First-principles data

Crystal	Space group	experiment	Functional	Volume after relaxation with a machine-learning interatomic potential instead of DFT [Å3/atom]	MLIP formation energy (MLIP-relaxed structure, no DFT relaxation) [eV per atom]	MLP-predicted formation energy with respect to competing phases for a structure relaxed by the MLP only, without DFT [meV/atom]
Lu3Ti2Pt3	P63/mcm	-	a learned potential, on a structure that the potential relaxed and DFT didn't	19.20	-0.973	32
Sr2InF7	No. 14	volume = 13.81 Å³/atom (diffraction)	a learned potential, on a structure that the potential relaxed and DFT didn't	13.66	-3.687	-29
AuTiMo2N4	R-3m	-	a learned potential, on a structure that the potential relaxed and DFT didn't	10.66	-0.534	185
Sr7Cu24PdO32	Cmm2	-	a learned potential, on a structure that the potential relaxed and DFT didn't	13.00	-1.237	55